Simulation summary

AgBiSCl2 (space group Cmcm) / LDA / atomic volume 22.5 A^3/atom; vs experiment: volume = 24.02 Å³/atom (diffraction)
Cs3MgBr5 (space group I4/mcm) / LDA / heat of formation -2.02 eV per atom
SnSe2, nanosheet, cell parameters taken from ZrSe2 / PBEsol / wavenumber of the lowest-lying optical phonon at the Brillouin zone centre (negative if imaginary) 110.4 cm^-1
TiAg (space group P4/nmm) / PBE / atomic volume 17.2 A^3/atom; vs experiment: TiAg (P4/mmm): volume = 17.17 Å³/atom (diffraction)
ZrScInC (space group P-6m2), -2% (10-10) biaxial strain / r²SCAN / N(E) within ~0.2 eV of EF 0.535 states/eV per atom / strain energy Es 11.72 meV/atom / direction-averaged in-plane stress σip (positive for tension) -5.145 GPa
Sc2SbFeO6 (space group Cm) / PBEsol / maximum site-projected spin moment 3.764 μB
Pb2Zn2STe3 (space group Pm) / HSE06 / computed Eg 0.75 eV
Bi3SbSe3Te3 (space group Cm), +1% (001) biaxial strain / HSE06@PBE / computed Eg 0.89 eV
Sc2O2Se (space group I4/mmm) / HSE06 / computed min. direct gap 3.166 eV
BaCdSbF (space group P4/nmm), cell parameters taken from BaCdAsF / PBEsol / computed Eg 0.43 eV
Zn3SeTe2 (space group P3m1) / PBEsol / computed Eg 0.64 eV
MgZnO2 (space group Pmn21), +3% uniaxial deformation along [010], cell otherwise fixed / HSE06@PBE / computed Eg 3.34 eV; vs experiment: Mg0.5Zn0.5O (alloy): band gap = 4.5 eV (film, metastable solid solution)
TiZn2 (space group Fd-3m), initial structure: Fd-3m / PBEsol / net magnetic moment μ 0.35 μB per atom
YCuSe2 (space group P21/c) / LDA (remark: doubtful: it includes the strain energy of another functional's geometry) / heat of formation -1.28 eV per atom
Sc3GaO6 (space group R3), cell parameters taken from In3GaO6 / PW91 / computed min. direct gap 3.849 eV
InAl3O6 (space group R3) / SevenNet-l3i5+D3(BJ) (machine-learned potential) / atomic volume 9.6 A^3/atom
Ti2ZrCN2 (space group P3m1), uniaxial strain ∥ [1-100]: -1% / PBEsol / N(E) within ~0.2 eV of EF 0.368 states/eV per atom / strain energy Es 1.496 meV/atom / longitudinal stress in uniaxial tension (+) or compression (−) -4.379 GPa
AlGa2SbAs2 (space group P3m1), +3% biaxial strain in the (10-10) plane / PBEsol / strain energy Es 16.19 meV/atom / direction-averaged in-plane stress σip (positive for tension) 3.475 GPa
SnGeC14 (space group P-4m2) / GFN1-xTB (tight binding) / second-order elastic constant C13 249.0 GPa / second-order elastic constant C33 613.7 GPa / second-order elastic constant C44 264.5 GPa
CrNbCN (space group R3m), cell parameters taken from TiNbCN / PBEsol (remark: doubtful) / N(E) within ~0.2 eV of EF 0.225 states/eV per atom / spin polarisation in the vicinity of the Fermi level -74.29 %
cubic perovskite KBiO3 / MACE-MPA-0 (machine-learned potential) / longitudinal acoustic velocity (polycrystalline average) 4.862 km/s / transverse elastic wave velocity in the polycrystal 2.879 km/s / elastic-constant Debye temperature TD 376.9 K
TiVGe4 (space group F222) / r²SCAN / a 4.925 Å / b-axis length 8.507 Å / unit-cell parameter c 8.659 Å / calculated density 7.128 g/cm^3 / mean distance to the closest neighbouring atom 2.588 Å / shortest V–X distance (X in the first shell) 2.593 Å
HfTaSi3Ge (space group Cm) / PBEsol / N(E) within ~0.4 eV of EF 0.403 states/eV per atom
NaGaSiO4 (space group I212121), P = 3 GPa / PBEsol / atomic volume 11.2 A^3/atom